compound, space group, system, theory, remark, result, experimental value
Rb4HgSb2, R-3m, -, r2SCAN, -, volumetric mass density 3.754 g cm⁻³; average nearest-neighbor distance ⟨dNN⟩ 3.285 angstrom; unit-cell edge length a 6.274 angstrom; c lattice constant 30.60 angstrom; average Rb-site bond length (first coordination sphere) 4.078 angstrom, -
WMoRhRu, Pmmm, -, HSE06, -, volume per atom 14.4 A^3/atom, -
IrB, P6_3/mmc, -, PBEsol, -, lowest ω_opt(Γ) (< 0 if imaginary) 163.8 1/cm, -
Zr2PdAl3, R-3m, -, WC, doubtful: it includes the strain energy of another functional's geometry, heat of formation -0.70 eV/atom, -
ScIn2N3, P-3m1, "-2.25% biaxial strain in the (0001) plane, other dimensions held", r2SCAN+rVV10, -, strain energy per atom 21.22 meV atom⁻¹; mean biaxial stress (tension positive) -12.55 GPa, -
L12 TiPd3, -, +2% biaxial strain in the (001) plane, r2SCAN-L, -, volume per atom 15.3 A^3/atom, unstrained TiPd3 (Pm-3m): volume = 13.94 Å³/atom (diffraction)
orthorhombic TiPd martensite, -, +1.2% biaxial strain in the (100) plane, HSE06, -, calculated band gap 0.00 eV, -
GaAlN2, P2/m, -, PET-MAD-S 1.6 (machine-learned potential), -, average κL at 300 K 12.32 W/(m·K); average κL at 300 K (isotopically pure) 12.37 W/(m·K), -